At the r2SCAN level, NaLiSc2S4 (P3m1, trigonal) (1 + 1 superlattice) shows a volume of 19 Å³ per atom.
At the PBEsol level, BaAg2ZnGe (Imm2, orthorhombic) shows a volume of 22 Å³ per atom.
According to PET-MAD-S 1.6 (machine-learned potential), LaAsTe (Pnma) has a volume of 30 Å³ per atom. Experiment gives it a volume of 28.05 Å³/atom (153 K, diffraction).
At the PET-MAD-S 1.6 (machine-learned potential) level, Cd3MgSe2S2 (R3m) (4 + 4 superlattice) shows a volume of 26 Å³ per atom.